First-principles data

crystal & space group & case & theory & remark & result & experiment \\
\hline
PdK2Br4 & P4/mmm & - & r2SCAN meta-GGA & - & Frohlich parameter (hole) 7.0; Frohlich parameter (electron) 3.5 & - \\
suolunite (Ca2Si2O5(OH)2·H2O) & Fdd2 & - & r2SCAN meta-GGA & - & average on-site IFC (Ca) 127 N/m; average on-site IFC (H) 219 N/m; average on-site IFC (Si) 768 N/m; average on-site IFC (O) 358 N/m & - \\
ordered GeTe0.5Se0.5 & R3m & - & r²SCAN+rVV10 and r²SCAN & signs depend on the cell's orientation & piezoelectric charge constant (d15) 40.6 pC/N; piezoelectric charge constant (d22) -23.5 pC/N; piezoelectric charge constant (d31) -9.5 pC/N; piezoelectric charge constant (d33) 44.7 pC/N & - \\
Bi2Ba3O8 & R-3m & - & r2SCAN meta-GGA & has imaginary modes; without LO-TO splitting & highest phonon wavenumber at q = 0 (without LO–TO splitting) 685 cm-1 & - \\
In2F3 & C2/m & - & r2SCAN meta-GGA & - & ΔH_f -2.25 eV per atom & - \\
Mg3Ta6O11 & P-3m1 & holes & HSE06 + spin-orbit coupling & - & Seebeck coefficient S at T = 900 K and doping concentration 1e+18 cm⁻³ 546 uV/K; Seebeck coefficient S at T = 900 K and doping concentration 1e+19 cm⁻³ 513 uV/K; Seebeck coefficient S at T = 900 K and doping concentration 1e+20 cm⁻³ 319 uV/K; Seebeck coefficient S at T = 900 K and doping concentration 1e+21 cm⁻³ 141 uV/K & - \\
Cu2Nd4O7 & C2/m & - & r2SCAN meta-GGA & - & average frequency weighted by the Nd partial VDOS 142 cm-1; average frequency weighted by the Cu partial VDOS 164 cm-1; average frequency weighted by the O partial VDOS 382 cm-1 & - \\
CrBiO4F & C2/m & - & r2SCAN meta-GGA & - & largest phonon frequency in the Brillouin zone 1043 cm-1; highest zone-center longitudinal optical phonon frequency 1043 cm-1; ⟨ω_ph⟩ 345 cm-1; Debye characteristic temperature from the first moment of the phonon spectrum 661 K; maximum phonon gap 341 cm-1; zero-point vibrational energy 64.1 meV/atom & - \\
ZnSr2AsP & Cmc21 & holes & r²SCAN + spin-orbit coupling & - & peak thermoelectric power factor per relaxation time at room temperature for a thermopower magnitude of 100 μV/K or more 3.4 ×10¹⁰ W/(m K² s); peak thermoelectric power factor per relaxation time at 600 K for a thermopower magnitude of 100 μV/K or more 16 ×10¹⁰ W/(m K² s) & - \\
olivine-type Mn2SiS4 & Pnma & at 600 K & r2SCAN meta-GGA & - & phonon thermal conductivity in the a direction inside one 100 nm grain 0.85 W/m·K; lattice thermal conductivity κ_L of an individual 100 nm crystallite along the b axis 1.1 W/m·K; single-grain lattice thermal conductivity κ_l (c axis, 100 nm grain) 1.4 W/m·K & - \\
Ca6ZrSe8 & Fm-3m & - & r²SCAN+rVV10 and r²SCAN & - & ν of the strongest IR band 196 cm-1; band strength A of the most intense IR absorption 3399 km/mol; sum of infrared (IR) band intensities 4893 km/mol; wavenumber of the highest-lying longitudinal polar phonon 269 cm-1 & - \\
defect chalcopyrite In2HgSe4 & - & - & r²SCAN+rVV10 & - & computed energy gap 1.00 eV & band gap 1.45 eV \\
MoGd2O6 & I41/acd & at a temperature of 300 K & r2SCAN meta-GGA & - & size of cubic forces relative to harmonic forces in per cent for classical thermal motion 14; % of heat-carrying phonon scattering from 4ph processes 9; Wigner coherence term as a percentage of total κ_L 21 & - \\
NaP2 & C2/m & - & r2SCAN meta-GGA & - & average on-site IFC (Na) 27 N/m; average on-site IFC (P) 181 N/m & - \\
α-Np & - & - & r2SCAN meta-GGA & - & (1/ρ)(dρ/dT) at room temperature 0.35 % per K; electrical resistivity at 77 K 15 uOhm cm; lowest 8 nm nanowire resistivity among the three axes at room temperature 87 uOhm cm; current-weighted average electron MFP ⟨ℓ⟩ at room temperature 1.8 nm; transport relaxation time τ_tr (Drude model, 300 K) 9.5 fs; electronic thermal conductivity κ_e at room temperature estimated using the Wiedemann-Franz law 9.0 W/m·K & - \\
L10 PdMn & - & - & r2SCAN meta-GGA & - & Raman efficiency of the strongest peak 0 ×10⁻⁹ per cm per sr; total Raman efficiency S_tot 0 ×10⁻⁹ per cm per sr & - \\
Ba3Ti3O12B2 & P-62m & - & r2SCAN meta-GGA & - & average high-frequency dielectric constant ε_∞ 4.59 & - \\
2H-CrS2 & P63/mmc & - & r²SCAN+rVV10 and PBEsol+U & - & wavenumber of the highest-lying longitudinal polar phonon 460 cm-1 & - \\
V4CoNiO12 & P1 & - & r²SCAN+U and HSE06 & signs depend on the cell's orientation & piezoelectric stress coefficient e21 -0.04 C/m2; piezoelectric stress coefficient e22 -0.01 C/m2; piezoelectric stress coefficient e23 -0.04 C/m2; piezoelectric stress coefficient e24 0.01 C/m2; piezoelectric stress coefficient e25 -0.05 C/m2; piezoelectric stress coefficient e26 -0.01 C/m2 & - \\
VCeO3 & P21/c & - & r²SCAN+U & - & density 6.60 g/cc & VCeO3 (perovskite, Pnma): density 6.69 g/cm³ (from unit-cell volume) \\
pseudo-scheelite ReCsO4 & - & - & r2SCAN meta-GGA & - & ν of the strongest IR band 930 cm-1; band strength A of the most intense IR absorption 494 km/mol; sum of infrared (IR) band intensities 1643 km/mol; wavenumber of the highest-lying longitudinal polar phonon 1002 cm-1 & - \\
BaP & P-62m & - & r2SCAN meta-GGA & signs depend on the cell's orientation & SHG coefficient d11 -0.71 pm/V & - \\
MoLa2O6 & I-42m & La 3d5/2 core level & HSE06 hybrid DFT & - & binding energy E_B (E_VBM = 0) 826.88 eV & - \\
Ta5N6 & P63/mcm & - & r2SCAN meta-GGA & - & coefficient of thermal expansion (CTE) in the a direction at room temperature 5.7 ppm/K; coefficient of linear thermal expansion (CLTE) parallel to b at room temperature 5.7 ppm/K; c-axis CTE at room temperature 5.5 ppm/K & - \\